Simulation summary

crystal & space group & system & experiment & method & remark & top zone-centre optical mode [cm-1] \\
\hline
ordered Na$_{0.5}$Li$_{0.5}$Cl & P4/mmm & - & - & WC & without LO-TO splitting & 245 \\
zinc tin antimonide (ZnSnSb$_2$) & P$\bar{4}$m2 & - & - & r²SCAN+SOC & without LO-TO splitting & 198 \\
HgSe$_3$Te$_3$Zn$_5$ & P3m1 & - & - & PBEsol & without LO-TO splitting & 231 \\
AlB$_2$N$_2$P & P$\bar{6}$m2 & - & - & PET-OMat-S+D3(BJ) (machine-learned potential) & without LO-TO splitting & 1245 \\
cubic perovskite strontium titanium trioxide & - & - & highest zone-centre phonon 546 cm⁻¹ (cubic perovskite, earlier experimental reports) & PBE & without LO-TO splitting & 510 \\
ordered Ge$_{0.125}$Si$_{0.875}$ & P$\bar{4}$3m & under biaxial strain of -1.5% in the (001) plane & - & PBEsol & without LO-TO splitting & 510 \\
cubic Laves phase Au$_2$Pb & - & under biaxial strain of +2% in the (001) plane & - & PET-OMat-S (machine-learned potential) & without LO-TO splitting & 167 \\
In2GaNAs2 & P3m1 & - & - & PBEsol & without LO-TO splitting & 500 \\
B$_2$NP & R3m & under biaxial strain of +1% in the (0001) plane & - & LDA & without LO-TO splitting & 1028 \\
Ag$_3$AsLi$_3$P & P3m1 & - & - & MACE-MPA-0 (machine-learned potential) & without LO-TO splitting & 364 \\
LaNaO$_6$Zr$_2$ & Imm2 & under biaxial strain of +2.4% in the (001) plane & - & SevenNet-0 (machine-learned potential) & without LO-TO splitting & 727 \\
Sb2SeTe2 & - & sheet, +1% biaxial strain in its plane & - & PBE & without LO-TO splitting & 174 \\
FeLa$_2$O$_6$Sc & R$\bar{3}$ & - & - & PBE & not the ground state; without LO-TO splitting & 650 \\
elemental tin (Sn) & I4/mmm & - & Sn (β-Sn, I41/amd): highest zone-centre phonon 132.5 cm⁻¹ (Γ5 mode, neutron scattering) & GFN1-xTB (tight binding) & without LO-TO splitting & 230 \\
AgCuNiSn & F$\bar{4}$3m & - & - & PBE & without LO-TO splitting & 168 \\
BiClMnS$_2$ & C2/m & - & - & SevenNet-0 (machine-learned potential) & without LO-TO splitting & 274 \\
In2TeS & R-3m & - & - & PET-OMat-S (machine-learned potential) & without LO-TO splitting & 118 \\
HfSiO4 & F-43m & - & HfSiO4 (I41/amd): highest zone-centre phonon 1022 cm⁻¹ (powder, Raman spectroscopy) & PBE & without LO-TO splitting & 1055 \\
ordered Cd$_{0.5}$Hg$_{0.5}$Se$_{0.5}$Te$_{0.5}$ & P3m1 & - & - & Stillinger-Weber (force field) & without LO-TO splitting & 223 \\
CaCdSn$_2$ & P4/mmm & - & - & PET-OMat-S (machine-learned potential) & without LO-TO splitting & 186 \\
Ni2Au3Al3 & P4mm & - & - & MACE-MPA-0 (machine-learned potential) & without LO-TO splitting & 328 \\
HfO$_4$Sn & Cmmm & uniaxial strain ε = -2.4% along [001] & - & PBEsol & without LO-TO splitting & 769 \\
zincblende zinc monosulfide & - & - & highest zone-centre phonon 278 cm⁻¹ (at 16 K, by Raman scattering) & PBE+D3(BJ) & without LO-TO splitting & 282 \\
anatase hafnium(IV) oxide & - & - & HfO2 (P21/c): highest zone-centre phonon 773 cm⁻¹ (Raman scattering) & PBEsol & doubtful; without LO-TO splitting & 659 \\
GeHf$_2$O$_6$ & C222 & - & - & PBE & without LO-TO splitting & 953 \\
Cu$_4$Ni & R$\bar{3}$m & - & - & PET-OMat-S (machine-learned potential) & without LO-TO splitting & 269 \\
ordered Cd$_{0.5}$Hg$_{0.5}$Se & P3m1 & - & - & PBEsol & without LO-TO splitting & 180 \\
NbO$_4$Ti & P2$_1$/c & - & - & SevenNet-0 (machine-learned potential) & without LO-TO splitting & 507 \\
CoGe$_2$Ni$_2$PdSi$_2$ & Pm & - & - & PET-OMat-S (machine-learned potential) & without LO-TO splitting & 369 \\
nickel monoselenide (NiSe) & P4$_2$/mmc & - & - & r²SCAN & without LO-TO splitting & 313 \\
tetragonal BaC2 & I4/mmm & - & highest zone-centre phonon 1832 cm⁻¹ (powder) & PBEsol & without LO-TO splitting & 1852 \\
ordered Sc$_{0.5}$In$_{0.5}$N & Pmn2$_1$ & - & - & MACE-MPA-0 (machine-learned potential) & without LO-TO splitting & 589 \\